Simulation summary

LaYAg2W4O16 (space group C2)
functional: DFT (PBEsol)
heat of formation: -2.29 eV atom⁻¹

Sn5Si3 (space group P-43m)
functional: PW91
heat of formation: 0.14 eV atom⁻¹

NbMo5 (space group P2/m)
functional: PET-MAD-S 1.6 (machine-learned potential)
heat of formation: -0.03 eV atom⁻¹

FeCoB (space group Fmmm)
functional: PW91
remark: doubtful: it includes the strain energy of another functional's geometry
heat of formation: -0.24 eV atom⁻¹

B8As3PSb4 (space group I-4m2)
functional: MACE-MPA-0 (machine-learned potential)
heat of formation: 0.21 eV atom⁻¹

WMoTe4 (space group Pmn21), 2D sheet, 1 layer
functional: PBE+D3(BJ)
heat of formation: -0.03 eV atom⁻¹

enargite-type Cu3PS4
functional: PW91
remark: doubtful: it includes the strain energy of another functional's geometry
heat of formation: -0.29 eV atom⁻¹

pyrite-type PtAs2
functional: PW91
heat of formation: -0.52 eV atom⁻¹
measured: formation enthalpy -0.607 eV per atom (give or take 0.051, at 298 K, from decomposition pressures by torsion effusion)